DFT results

With r2SCAN meta-GGA, we obtain for orthorhombic CsAuO2 (Pmmm) a calculated least direct gap of 1.63 eV.

Calculations on huntite-type YGa3(BO3)4 with r2SCAN meta-GGA yield a calculated least direct gap of 5.84 eV.

With r2SCAN+U, we obtain for MnO2 (Pnnm) a calculated least direct gap of 1.90 eV. Experiment gives MnO2 (P42/mnm) a band gap of 0.26 eV (powder).

Calculations on monoclinic KPd3O6 (C2/m) with HSE06+D3 yield a calculated least direct gap of 2.10 eV, a density of 5.05 g/cm³ and an energy above competing phases of 69 meV/atom.

With HSE06 hybrid DFT, we obtain for triclinic BaIn2GeS6 (P1) a calculated least direct gap of 3.18 eV.

With HSE06 hybrid DFT, we obtain for monoclinic Cu2Al2SeS3 (C2) a calculated least direct gap of 2.88 eV.

Calculations on shcherbinaite (V2O5) with HSE06 hybrid DFT yield a calculated least direct gap of 3.74 eV. In the lab, it shows a smallest direct gap of 2.3 eV (powder, diffuse reflectance).

With GGA-PBEsol, we obtain for NaFeO3 (R-3) a calculated least direct gap of 0.84 eV.

Calculations on cubic K2LiYF6 (Fm-3m) with HSE06 hybrid DFT yield a calculated least direct gap of 9.10 eV.

Calculations on ScZnPS (P63mc) with HSE06 hybrid DFT yield a calculated least direct gap of 2.27 eV.

With HSE06 hybrid DFT, we obtain for alpha-NaOH (Cmcm) a calculated least direct gap of 4.97 eV.

With r2SCAN meta-GGA, we obtain for K3Cr2AgAs4 (C2/m) a calculated least direct gap of 0.76 eV.

Calculations on hexagonal TaNS (P6_3mc) with HSE06 hybrid DFT yield a calculated least direct gap of 1.88 eV.

Calculations on trigonal RbCu3O2 (P-3m1) with r2SCANh yield a calculated least direct gap of 2.54 eV and a density of 4.34 g/cm³.

Calculations on CsF (F-43m) with r2SCAN meta-GGA yield a calculated least direct gap of 5.69 eV.

With r2SCAN+rVV10, we obtain for Cs2ZnBr4 (Pnma) a calculated least direct gap of 4.49 eV.